Computed values

Q: What does rev-vdW-DF2 give for ordered AlSn$_{0.5}$Ge$_{0.5}$SbTe$_4$ (Pm, monoclinic)?
A: The theoretical band gap is 0.00 eV.

Q: What does r2SCANh give for AgCdCsS$_2$ (P2/c, monoclinic)?
A: The theoretical band gap is 3.01 eV.
In the lab, AgCdCsS2 (alloy, I4/mmm) shows a band gap of 2.42 eV (diffuse reflectance).

Q: What does PBEsol+DMFT give for HfTiBr6 (P-31m) (+4.5% biaxial strain in the (11-20) plane, other dimensions held)?
A: The theoretical band gap is 0.49 eV.

Q: What does HSEsol give for ordered PbS$_{0.4}$Se$_{0.2}$Te$_{0.4}$ (I4mm, tetragonal) ((110) plane strained biaxially by +2.4%, remaining dimensions unchanged)?
A: The theoretical band gap is 0.98 eV.

Q: What does DFT (r2SCAN) give for AuV (Pm$\bar{3}$m, cubic)?
A: The theoretical band gap is 0.00 eV.

Task: estimate the DFT (r2SCAN) result for Zr2WAl2 (P4/mbm) (on the lattice of Zr2WSi2).
Answer: theoretical band gap 0.00 eV

Task: estimate the DFT (PBEsol) result for Ge$_2$NiZr (P4/nmm, tetragonal).
Answer: theoretical band gap 0.00 eV

Q: What does DFT (r2SCAN) give for β-FeB (Pnma)?
A: The theoretical band gap is 0.00 eV.
Experiment gives it a band gap of 0 eV (a metal, no gap).

Q: What does hybrid DFT (HSE06) give for wurtzite-stannite CdCu$_2$S$_4$Si (under 5 GPa)?
A: The theoretical band gap is 2.59 eV.
In the lab, CdCu2S4Si (wurtz-stannite, Pmn21) at ambient pressure shows a band gap of 2.45 eV (300 K, indirect).

Q: What does hybrid DFT (HSE06) give for Mn$_4$NiTa$_5$ (P4/mmm, tetragonal) (+2% equibiaxial strain in (001))?
A: The theoretical band gap is 0.00 eV.

Task: estimate the hybrid DFT (HSE06) result for AuNaS (Cmcm, orthorhombic).
Answer: theoretical band gap 2.99 eV

Q: What does hybrid DFT (HSE06) give for ordered MgTe$_{0.25}$Se$_{0.25}$S$_{2.5}$ (P$\bar{1}$, triclinic) (under 1 GPa)?
A: The theoretical band gap is 0.00 eV.

Task: estimate the PBEsol+SOC result for FeO$_2$Zn (Pmmm, orthorhombic).
Answer: theoretical band gap 0.00 eV

Task: estimate the DFT (PBEsol) result for YH3 (Pmmn).
Answer: theoretical band gap 0.42 eV
When YH3 (P-3c1) is measured, the band gap is 2.45 eV.

Q: What does WC give for Hf2PtNiSi4 (Pm) (+1.5% biaxial strain in the (001) plane)?
A: The theoretical band gap is 0.00 eV.

Task: estimate the HSE06@PBE result for ordered Mg$_{0.5}$Zn$_{0.5}$Se (P3m1, trigonal) (under uniaxial strain of +4.5% in the [0001] direction, other dimensions fixed).
Answer: theoretical band gap 2.37 eV